DFT results

crystal, symmetry, system, experiment, functional, V/N [Å3/atom]
ordered Mg₀.₂Hg₀.₈Se₀.₂Te₀.₈, No. 44, -, -, LDA, 32.4
Ba₂MgB₂O₆, No. 166, -, volume = 12.38 Å³/atom (diffraction), PET-OMAD-S (machine-learned potential), 12.3
YMoSn, No. 129, -, -, r²SCAN+rVV10, 22.3
CaRh₂, No. 227, -, -, PET-OMat-S (machine-learned potential), 18.0
ordered CdSe₀.₅Te₀.₅, No. 122, -, -, SevenNet-0 (machine-learned potential), 33.0
MgPd₂Al, No. 123, -, -, TM, 14.9
Na₃Sr₃P₂Sb, No. 189, -, -, mBEEF, 27.3
Au₂CuSn, No. 123, -, -, PBEsol, 17.0
AgNi₂VS₄, No. 111, [110] axis strained uniaxially by -1.2%, -, MACE-MPA-0 (machine-learned potential), 20.9
21R-SiC, -, [11̄00] axis strained uniaxially by +2.4%, unstrained SiC (P3m1): volume = 10.35 Å³/atom (diffraction), PBEsol, 10.5
ThOsH6, R-3m, at 2 GPa, -, PBEsol, 8.2
AlIn₂P₃, No. 182, -, -, PET-OMat-S (machine-learned potential), 20.0